Computed values

We ran PBEsol on VTaC2 (No. 174) ((11-20)-plane biaxial strain: +2.4%) (remark: doubtful: the average over energy may be far from the value at the Fermi level itself, and can even change the other way) and found that its electronic density of states near the Fermi level (within about 0.4 eV) is 0.507 states/eV per atom.

We ran PBE+D3(BJ) on NbSSe (P3m1) (+2.4% biaxial strain in the (0001) plane) and found that its lattice strain Δd/d0 of the (0001) planes is -0.902 %.

When CuCd2GaS4 (No. 121) is calculated with PBE (remark: without LO-TO splitting), the highest-frequency Γ mode without LO–TO splitting is 306 cm^-1.

Experiment gives ScAlO3 (perovskite, Pnma) a shear modulus of 140 GPa (isotropic aggregate). We ran PBE on scandium aluminate (ScAlO3) (No. 155) and found that its G_Hill is 100.3 GPa, its Hill Young's modulus EH is 257.5 GPa, its single-crystal elastic constant C11 is 357.9 GPa, its single-crystal elastic constant C12 is 151.1 GPa and its single-crystal elastic constant C13 is 116.5 GPa.

When CoAg2Cu5 (No. 156) (-1.5% [1-100] uniaxial strain) is calculated with EAM (force field), the volume per atom is 13.4 Å³ per atom.

When Rb2SnBr4Cl2 (I4/mmm) is calculated with GW (G0W0@PBE), the theoretical minimum vertical band gap is 3.513 eV.

In experiments on GeSe (orthorhombic layered, Pnma), the smallest direct gap is 1.21 eV (300 K, photoreflectance). When germanium selenide (GeSe) (No. 63) is calculated with HSE06@PBE, the theoretical minimum vertical band gap is 1.149 eV.

We ran SevenNet-0 (machine-learned potential) on LiNiP2O7 (No. 5) and found that its volume per atom is 11.0 Å³ per atom.

We ran PBE on Fe2CoNi (No. 47) and found that its total magnetic moment per atom is 1.81 μB per atom.

When HfTaCN (No. 156) is calculated with PBE, the electronic density of states near the Fermi level (within about 0.2 eV) is 0.683 states/eV per atom and the average vF is 3.153 10⁵ m/s.

When ordered Ba0.5Sr0.5TiO3 (No. 123) is calculated with LDA, the electron effective mass m* is 0.53 mₑ.

When ZrHf2SSe5 (No. 156) is calculated with r2SCAN+rVV10, the volume per atom is 24.9 Å³ per atom.